Calculations on a two-dimensional structure of β-zirconium nitride chloride (1 ML) with LDA yield an ionization potential of 6.78 eV. Calculations on an iron-on-aluminum substitution (FeAl) in ordered In0.75Al0.25P (space group R3m) (site fraction 1/4) with PET-OMat-S (machine-learned potential) yield a substitution energy E_sub of 2.08 eV. Calculations on a two-dimensional structure of NbWS2Se2 (space group Cm) (2-layer) with PBE+D3(BJ) yield a cleaving energy of 0.64 J/m2. Calculations on a two-dimensional structure of GaS (gallium(II) sulfide) with HSE03 yield an ionization potential of 6.67 eV. With r2SCAN, we obtain for the (001) surface of Zr2Ag (space group I4/mmm) (11.9 Å film) a WF of 3.78 eV. Calculations on the (010) surface of Al2CO (space group Ima2) (7.8 Å film) with PBEsol+D3(BJ) (remark: doubtful: it includes the strain energy of another functional's geometry) yield a surface energy of 1.91 J/m2. Calculations on ordered CaZr0.5Hf0.5O3 (space group R3m) with r2SCAN yield a D_calc of 5.322 g/cm³, an average distance from each atom to its closest neighbor of 2.091 angstrom, a lattice constant a of 5.760 angstrom, a lattice parameter c of 14.53 angstrom and an average nearest-neighbor distance around Ca (CN = 3) of 2.403 angstrom. With PBE, we obtain for the (11-20) wurtzite aluminum nitride surface (thickness t = 9.4 Å) an average distance from each atom to its closest neighbor of 1.852 angstrom, a film thickness (nucleus to nucleus) of 7.802 angstrom and a shortest interatomic distance of 1.796 angstrom. With LDA, we obtain for a two-dimensional structure of InBr3 (indium(III) bromide) (space group C2/m) (1 ML) an ionization potential of 7.10 eV. With PBE, we obtain for the (1 1 0) γ-titanium aluminide surface (space group P4/mmm) (thickness t = 8.0 Å) an average DOS within approximately ±0.2 eV of the Fermi level of 1.107 states/eV per atom. Calculations on a slab model of the (100) surface of RuP (ruthenium monophosphide) (~8 Å thick) with LDA yield an average DOS within approximately ±0.2 eV of the Fermi level of 0.796 states/eV per atom. Calculations on a neutral aluminum-on-yttrium antisite defect (AlY) in YAl2N3 (space group P-3m1) (supercell of 24 atoms) with PBE yield a computed widest gap in the density of states around E_F of 1.226 eV and a computed E_gap (HOMO-LUMO) of 1.226 eV. Measurements on B6O (R-3m) find a volume of 7.37 Å³/atom (diffraction). Calculations on alpha-boron suboxide with r2SCAN yield a mean atomic volume of 7.3 A^3/atom. Measurements on MoS2 (P63/mmc) find an electron affinity of 4 eV. Calculations on a two-dimensional structure of 3R-molybdenum disulfide (2-layer) with HSE06@PBE (remark: doubtful) yield an EA of 3.77 eV. With revPBE+D3(BJ), we obtain for the (0 1 0) Ga2AlP2As surface (space group Cm) (thickness t = 5.9 Å) (remark: doubtful: it includes the strain energy of another functional's geometry) a surface energy of 1.21 J/m2. With r2SCAN, we obtain for the (11-20) ordered Ba0.5Ca0.5Ga2P2 surface (space group P-3m1) (thickness t = 7.9 Å) (remark: doubtful: it includes the strain energy of another functional's geometry) a surface energy of 0.79 J/m2. In the lab, FeTi (Pm-3m) shows a C11 of 310 GPa (B2 (CsCl type), ultrasonic resonance and velocity), a C12 of 86 GPa (B2 (CsCl type), ultrasonic resonance and velocity) and a C44 of 74.9 GPa (B2 (CsCl type), ultrasonic resonance and velocity). Calculations on FeTi (space group Pm-3m) with PBE yield an average DOS within approximately ±0.4 eV of the Fermi level of 0.403 states/eV per atom, a G_Hill of 97.82 GPa, a Young's modulus (Voigt–Reuss–Hill average) of 251.7 GPa, an elastic tensor component C11 of 386.8 GPa, an elastic tensor component C12 of 101.5 GPa and an elastic tensor component C44 of 75.68 GPa. With SCAN, we obtain for a neutral zinc monovacancy (VZn) (site 1 of 3) in ordered Mg0.2Hg0.2Zn0.6S (space group Cm) (vs. pure elements, 30 atoms/cell) (remark: doubtful: it includes the strain energy of another functional's geometry) a defect formation enthalpy ΔH_f of 4.34 eV. As measured, TiO2 (rutile, P42/mnm) has an electron affinity of 3.9 eV (approximate). Calculations on the (0 1 0) surface plane of TiO2 (titanium dioxide) (space group Pnma) (thickness t = 5.7 Å) with PBE yield an EA of 4.38 eV. Calculations on a molybdenum-on-tantalum substitution (MoTa) (site 2 of 2) in NiTiTa2O8 (space group Imm2) (site fraction 1/6) with PBE yield a substitution energy E_sub of 3.27 eV. Calculations on ordered Ga0.5Al0.5N (space group P3m1) with PBE yield a lattice constant a of 3.173 angstrom and a lattice parameter c of 15.41 angstrom. When Al2O3 (phase not stated) is measured, the electron affinity is 1.92 eV. With HSE06, we obtain for the (11-20) surface plane of Al2O3 (alumina) (space group R3m) (thickness t = 7.5 Å) an EA of 2.81 eV. Calculations on the (10-11) CaZn2Sb2 surface (space group P-3m1) (thickness t = 10.4 Å) with SevenNet-l3i5 (machine-learned potential) yield a surface energy of 0.29 J/m2. Calculations on the (1 0 0) Ni2Cu5 surface (space group C2/m) (thickness t = 4.1 Å) with PBE (remark: doubtful) yield an average DOS within approximately ±0.2 eV of the Fermi level of 0.822 states/eV per atom. Calculations on the (1 1 0) η-AuSn4 surface (space group Ccce) (thickness t = 5.8 Å) with PBE yield a WF of 4.19 eV. Calculations on a neutral nickel monovacancy (VNi) in Ni2ZnGe (space group Fm-3m) (vs. pure elements, 32 atoms/cell) with WC (remark: doubtful: it includes the strain energy of another functional's geometry) yield a defect formation enthalpy ΔH_f of 0.51 eV. With PBE, we obtain for the (11-20) InGaAlAs3 surface (space group P3m1) (thickness t = 4.1 Å) an EA of 3.42 eV. With PBE, we obtain for SrPbHfTiO6 (space group Pmmm) a harmonic mean of the directional hole effective masses of 0.512 mₑ. With PBEsol, we obtain for a slab model of the (110) surface of LaSe (lanthanum monoselenide) (~8 Å thick) a computed band-gap energy of 0.00 eV. In the lab, undoped BiSb3Te6 (alloy, R-3m) shows a band gap of 0.17 eV (FTIR absorption edge). Calculations on a neutral tellurium monovacancy (VTe) (site 5 of 6) in BiSb3Te6 (space group P1) (supercell of 30 atoms) with PBE0 yield a computed widest gap in the density of states around E_F of 1.311 eV and a computed E_gap (HOMO-LUMO) of 1.311 eV. Calculations on a neutral C-on-N antisite in Hf2CN (space group P-3m1) (36-atom cell) with RPBE yield an average DOS within approximately ±0.4 eV of the Fermi level of 0.295 states/eV per atom. With rev-vdW-DF2, we obtain for a nitrogen-on-arsenic substitution (NAs) in ZB indium arsenide (site fraction 1/16) (remark: doubtful: it includes the strain energy of another functional's geometry) a substitution energy E_sub of 1.14 eV.